Calculated properties

According to hybrid DFT (HSE06), the (010) face of CdHg2Se3 [Cc] (19.5 Å thick) has a theoretical minimum direct band gap of 0.900 eV. At the HISS level, a two-dimensional (2D) nanosheet of SnPtS2Se2 [Cm] (2 layers thick) shows a theoretical minimum direct band gap of 2.030 eV. At the hybrid DFT (HSE06) level, the (110) face of Cs2KIrF6 [Fm-3m] (9.6 Å thick) shows a theoretical minimum direct band gap of 3.477 eV. At the HSE06+D3 level, Hf2ZrSe4Te2 [Cm] shows a theoretical minimum direct band gap of 0.676 eV. According to hybrid DFT (HSE06), the (11-20) surface of Pb5STe4 [R-3m] (6.7 Å film) has a theoretical minimum direct band gap of 0.437 eV. According to r2SCAN+D3(BJ), a two-dimensional (2D) nanosheet of indium sulphide [Pbam] (1L) has a theoretical minimum direct band gap of 2.494 eV. Measurements on bulk In2S3 (β, I41/amd) find a smallest direct gap of 2.03 eV (300 K, optical). According to GLLB-SC, the (110) face of aluminium selenide [Imm2] (18.1 Å thick) has a theoretical minimum direct band gap of 3.982 eV. Experimentally, bulk Al2Se3 (wurtzite, P63mc) has a band gap of 3.1 eV (298 K). According to HISS+SOC, a two-dimensional (2D) nanosheet of Bi2STeI2 [Pm] (3 layers thick) has a theoretical minimum direct band gap of 0.473 eV. At the hybrid DFT (HSE06) level, the (11-20) face of trizirconium tetranitride [R-3m] (3.4 Å thick) shows a theoretical minimum direct band gap of 2.239 eV. Experimentally, bulk Zr3N4 (cubic Th3P4 type, I-43d) has a band gap of 1.6 eV (direct; spectroscopy combined with theory, soft X-ray spectroscopy). According to HSE06+D3, a two-dimensional (2D) nanosheet of cadmium(II) bromide [R-3m] (2 layers thick) has a theoretical minimum direct band gap of 4.328 eV and a directional harmonic mean hole mass ⟨1/mh*⟩⁻¹ of 1.085 m₀. At the HISS level, the (001) face of barium titanium oxide [P21/m] (6.3 Å thick) shows a theoretical minimum direct band gap of 5.989 eV. In experiments on bulk BaTiO3 (P4mm), the smallest direct gap is 3.05 eV (298 K, optical absorption). At the hybrid DFT (HSE06) level, the (10-10) face of In2AlAs3 [P63mc] (7.3 Å thick) shows a theoretical minimum direct band gap of 1.613 eV. At the SCAN+rVV10 level, a two-dimensional (2D) nanosheet of PbCdI4 [C2/m] (1L) shows a theoretical minimum direct band gap of 2.875 eV. At the hybrid DFT (HSE06) level, the (100) face of ordered CuIn0.5Al0.5S2 [I-42m] (10.8 Å thick) shows a theoretical minimum direct band gap of 1.826 eV. According to DFT (r2SCAN), the (11-20) face of yttrium selenide fluoride [P63/mmc] (9.9 Å thick) has a theoretical minimum direct band gap of 2.656 eV. According to hybrid DFT (HSE06), GaAs [P42/mnm] has a theoretical minimum direct band gap of 1.319 eV. As measured, GaAs (zincblende, F-43m) has a band gap of 1.42 eV (300 K, spectroscopic ellipsometry). According to HISS, the (100) surface of K2HgSnSe4 [I-42m] (12.0 Å film) has a theoretical minimum direct band gap of 2.966 eV. According to DFT (PBEsol), the (11-20) face of NaGeP [P63mc] (7.2 Å thick) has a theoretical minimum direct band gap of 0.684 eV. At the HSE06@PBE level, rutile hafnium dioxide shows a theoretical minimum direct band gap of 5.823 eV. Experimentally, HfO2 (phase not stated) has a smallest direct gap of 5.9 eV. According to hybrid DFT (HSE06), the (001) face of BaAg2HfSe4 [I222] (12.7 Å thick) has a theoretical minimum direct band gap of 2.125 eV. According to hybrid DFT (HSE06), the (010) face of strontium trisulfide [Aea2] (8.1 Å thick) has a theoretical minimum direct band gap of 2.562 eV. According to HISS, a slab cut parallel to the (100) plane of CaBi2F8 (thickness ≈ 8 Å, indices referred to the ordered cell, H substituted for the outermost F) has a theoretical minimum direct band gap of 4.684 eV. At the hybrid DFT (HSE06) level, the (100) surface of Cs2PbCl2Br2 [I4/mmm] (5.6 Å film) shows a theoretical minimum direct band gap of 4.330 eV. At the hybrid DFT (HSE06) level, the (11-20) surface of In2Al2N3P [P3m1] (6.8 Å film) shows a theoretical minimum direct band gap of 1.508 eV. At the HISS level, the (100) surface of SrAu2SiSe4 [I222] (16.4 Å film) shows a theoretical minimum direct band gap of 2.159 eV. According to HISS+SOC, the (010) face of ordered GaP0.75Sb0.25 [Cm] (7.9 Å thick) has a theoretical minimum direct band gap of 2.258 eV. According to BEEF-vdW, YSc2N3 [Pmmn] (remark: doubtful: the gap is so narrow that the bands may be crossed or inverted) has a theoretical minimum direct band gap of 0.123 eV. At the hybrid DFT (HSE06) level, the (100) face of Si2CSn [Fmm2] (5.5 Å thick) shows a theoretical minimum direct band gap of 0.954 eV. At the hybrid DFT (HSE06) level, the (001) face of lutetium orthoniobate [C2/m] (13.5 Å thick) shows a theoretical minimum direct band gap of 5.201 eV. At the HISS level, the (110) face of ordered Mg0.5Zn0.5S [I-42d] (5.9 Å thick) shows a theoretical minimum direct band gap of 4.427 eV. According to HISS+SOC, ordered In0.2Ga0.8As0.2Sb0.8 [Imm2] has a theoretical minimum direct band gap of 0.743 eV. At the HSE06+D3(BJ) level, GaAl2Te3 [C2/m] shows a theoretical minimum direct band gap of 2.109 eV.